DFT results

Crystal, Symmetry, Case, Theory, Remark, Result, expt.
β-MoSi2, "P6222, hexagonal", "Si-site Au (Au_Si), site fraction 1/18", r2SCAN+rVV10, -, calculated energy separation between the highest filled and lowest empty states 0.000 eV, -
Sr2Zn3Ga4Si, "P-4m2, tetragonal", "neutral Si interstitial (Si_i), 30-atom simulation cell", optB88-vdW, -, density of states within about 0.4 eV of the Fermi energy 0.296 states/eV per atom, -
Mg3Ir2Ag, -, "thin film exposing the (110) face, ~11 Å thick, indexed on the ordered crystal's axes, outermost Ag replaced by Au", HISS, -, density of states within about 0.2 eV of the Fermi energy 0.236 states/eV per atom, -
HfSe2, "R-3m, rhombohedral", "2D sheet, N = 2 layers", HSE12, -, calculated min. direct gap 2.525 eV, "bulk HfSe2 (1T, P-3m1): smallest direct gap 2.02 eV (reflectivity)"
Sc2ZnGa, "Fm-3m, cubic", "(110)-oriented surface, 11.7-Å-thick slab", HISS, doubtful: it includes the strain energy of another functional's geometry, surface energy 1.44 J/m2, -
Ta2GeO6, Cc, "Bi substituting for Ge, 1 in 4", HSE06, -, calculated maximum bandgap in the neighbourhood of the Fermi energy 3.239 eV; calculated energy separation between the highest filled and lowest empty states 0.000 eV, -
geikielite (MgTiO3), "R-3, rhombohedral", "Ti-site Rh (Rh_Ti), site fraction 1/8", PBEsol0, -, calculated energy separation between the highest filled and lowest empty states 2.568 eV; total spin magnetic moment of the cell 1 μ_B; largest single-site spin moment (m_max) 0.629 μ_B, -
MnS6F2, "C2/m, monoclinic", "2D sheet, 1 ML", r2SCAN+D3(BJ), not the ground state, ΔEf -0.77 eV/atom, -
InTe-II, -, "In-site Fe (Fe_In), site fraction 1/16", PBEsol, -, density of states within about 0.4 eV of the Fermi energy 0.457 states/eV per atom; near-EF spin polarization -9.92 %; total spin magnetic moment of the cell 2.403 μ_B; largest single-site spin moment (m_max) 2.661 μ_B, -
HfTiCu, "I4mm, tetragonal", "(110)-oriented surface, 4.3-Å-thick slab", AM05, -, work function Φ 3.31 eV, -
Ru2Si, "Pnma, orthorhombic", "Ru-site Cd (Cd_Ru) (site 2 of 2), site fraction 1/16", PBEsol, -, density of states within about 0.4 eV of the Fermi energy 0.755 states/eV per atom, -
La2Se3, "P21/m, monoclinic", "(110)-oriented surface, 11.3-Å-thick slab", LDA, -, ionization potential (IP) 5.68 eV, -